Mo₃WTa₄N₈ (C2/m) | PET-OMat-S (machine-learned potential) | volume per atom 10.5 Å³ per atom
MoTiCaO₆ (P312), +1% uniaxial strain along [0001] | DFT-r2SCAN | volume per atom 12.7 Å³ per atom
2H-WSe₂, +1% uniaxial strain along [11-20] | PBE+D3(BJ) | volume per atom 20.0 Å³ per atom [expt.: unstrained WSe2 (P63/mmc): volume 20.26 Å³/atom (diffraction)]
Ti2Ru4PtAl3 (R3m), +1.5% uniaxial strain along [0001] | DFT-r2SCAN | volume per atom 14.0 Å³ per atom
GePbCSn (P3m1) | rev-vdW-DF2 | volume per atom 23.1 Å³ per atom
NiNdMg₄ (Cmmm) | DFT-PBE | volume per atom 22.3 Å³ per atom
MoO₂ (Fm-3m) | rev-vdW-DF2 | volume per atom 10.0 Å³ per atom [expt.: MoO2 (P21/c): volume 10.83 Å³/atom (diffraction)]
Hg₆SeTe₅ (Cmmm) | DFT-r2SCAN | volume per atom 27.6 Å³ per atom
Ag2CuSn (Pmn21), -1.6% biaxial strain in the (100) plane | MACE-MPA-0 (machine-learned potential) | volume per atom 17.6 Å³ per atom
SnCl₂ (P-3m1) | rVV10 | volume per atom 29.9 Å³ per atom [expt.: SnCl2 (Pnma): volume 26.49 Å³/atom (diffraction)]
Al2NP (P3m1), at 10 GPa | DFT-r2SCAN | volume per atom 13.9 Å³ per atom
B2 AuMg | MACE-MPA-0 (machine-learned potential) | volume per atom 18.0 Å³ per atom [expt.: volume 17.48 Å³/atom (diffraction)]